Crystal; Space group; Case; Theory; Remark; Result; expt.
ordered ZnGeAs0.5P1.5; #5; -; HSE06; -; magnetization M 0.0 μB/atom; -
V3Te4; #12; -; r²SCAN+rVV10; only rough, in a semimetal; E_p,mid/E_p,max of the three principal plasma energies 0.90; -
Cu2SnSe2S; Cc; temperature: 300; Boltzmann equation in the hybrid HSE06; -; "direction-averaged lattice thermal conductivity κ_lat at room temperature from the HSE06 phonon BTE 2.43 W/(m·K); phonon thermal conductivity κ_ph in the direction where it is lowest, from the Boltzmann equation with HSE06 at room temperature 2.36 W/(m·K); ratio of κ_L along the most conductive direction to that along the least conductive at room temperature (Boltzmann transport, HSE06) 1.08; average phonon linewidth-to-frequency ratio at room temperature from the Boltzmann transport equation with HSE06 5.54 %; wave-like tunneling fraction of κ_L at room temperature from the Boltzmann transport equation with HSE06 6.84 %"; -
1T-HfSe2; -; temperature: 600, bands: hse06, carriers: holes, doping: 19; phonons at Γ and the response to a field (r²SCAN+rVV10); -; "static dielectric constant used in AMSET 31.3; effective polar optical phonon energy 26 meV"; -
Ce5Ga2Ge; #140; -; r2SCAN; the magnetic order is undecided; magnetization M 0.9 μB/atom; -
KCaSiO3(OH); #4; -; r²SCANh; -; formation energy from the elements -2.6 eV per atom; -
MgZrAg; #129; -; r2SCAN; -; magnetization M 0.0 μB/atom; -
Cu3PS4; #31; -; r2SCAN; -; volume per atom 17 A^3/atom; volume = 17.52 Å³/atom (diffraction)
GeTeSe; #11; -; r²SCAN+rVV10; -; "κ-weighted median phonon MFP (r2SCAN, BTE, 300 K) 13.9 nm; four-phonon contribution to the total scattering rate of heat-carrying phonons at room temperature (BTE, r2SCAN) 10.0 %"; -
AgInTe2; I-42d; -; Boltzmann equation in r²SCAN; -; "off-diagonal share of the lattice thermal conductivity at room temperature from r2SCAN Boltzmann transport 4.52 %; ratio of maximum to minimum directional lattice thermal conductivity at room temperature from the Boltzmann transport equation with the r2SCAN functional 1.10; smallest eigenvalue of the κ_L tensor at room temperature (r2SCAN-BTE) 1.83 W/(m·K); mean fractional phonon linewidth at room temperature from r²SCAN Boltzmann transport calculations 5.26 %; Tr(κ_L)/3 at room temperature from DFT (r2SCAN) and the Boltzmann transport equation 1.89 W/(m·K); mean phonon thermal conductivity κ_ph at room temperature and 20 nm grain size calculated with the r2SCAN functional 0.569 W/(m·K)"; thermal conductivity = 0.015 W/(cm K) (chalcopyrite)
Ca5Zr3F22; P21212; -; r2SCAN; -; bulk modulus 92 GPa; -
Ge2As2Se5; #164; -; an optimally tuned hybrid (PBE-based); -; "tuned fraction of short-range exact exchange 17.8 %; spread of the WF selected for tuning 4.49 Å²"; -
CdBeS2; #33; -; a thermal average over PBEsol's bands (fitted to HSE06's, with spin-orbit coupling); -; hole conductivity effective mass (HSE06 bands) 1.055 m₀; -
Cd2MnS3; Cm; -; r2SCAN; -; volume per atom 24 A^3/atom; -
Bi3SbO7; P-1; -; a fit to the RPA's screening (on r²SCAN's bands); -; inverse screening length 1.33 Å⁻¹; -
SnB4O7; #31; -; AMSET (on r²SCAN's bands); -; "electron mobility (μ_e) in the PD 13.9 cm² V⁻¹ s⁻¹; hole mobility in the photodiode 3.5 cm² V⁻¹ s⁻¹"; -